DFT results

Hf2 Nb1 O8 Zr1 (Pmm2, #25), under biaxial strain of -2% in the (001) plane
functional: revPBE
remark: doubtful: the average over energy may be far from the value at the Fermi level itself, and can even change the other way
density of states within about 0.4 eV of the Fermi energy: 0.268 states/eV per atom

Mo1 Se6 Zr2 (C2/m, #12)
functional: r2SCAN
remark: not the ground state
density of states within about 0.2 eV of the Fermi energy: 0.358 states/eV per atom
spin polarization near E_F: 86.43 %
largest single-site spin moment (m_max): 1.845 μ_B

B3 aluminum phosphide, uniaxially strained by +1.6% along [110]
functional: PBEsol
remark: without LO-TO splitting
highest-frequency Γ mode without LO–TO splitting: 434 1/cm
experimental value: unstrained AlP (zincblende, F-43m): zone-centre TO phonon = 54.5 meV

Ir1 W1 (P4/mmm, #123)
functional: PET-MAD-S 1.6 (machine-learned potential)
volume per atom: 15.0 A^3/atom
experimental value: Ir1 W1 (Pmma): volume = 14.78 Å³/atom (diffraction)

Cl2 Cs3 I1 (P-6m2, #187)
functional: MACE-MPA-0 (machine-learned potential)
compression modulus: 12 GPa

Cr1 Mn1 P2 (P-3m1, #164)
functional: PBE
net spin moment: 0.34 μB/atom

Ge3 Si2 Sn1 (Imm2, #44), uniaxially strained by -0.5% along [001]
functional: PBEsol
remark: without LO-TO splitting
highest-frequency Γ mode without LO–TO splitting: 401 1/cm

PbSe, sheet, +1% biaxial strain in its plane
functional: PBEsol
calculated lowest direct band-gap energy E_dir: 1.168 eV

Li1 Mn2 Na1 S4 (Pm, #6), under biaxial strain of -1.5% in the (001) plane
functional: PBE
volume per atom: 21.5 A^3/atom

Al4 As3 P1 (Pc, #7)
functional: r2SCAN+rVV10
formation energy: -0.63 eV per atom

Nb2 W3 (I4/mmm, #139)
functional: PBEsol
density of states within about 0.2 eV of the Fermi energy: 0.509 states/eV per atom

SnSiC2 (P-6m2)
functional: HSE06
calculated band gap E_g: 1.18 eV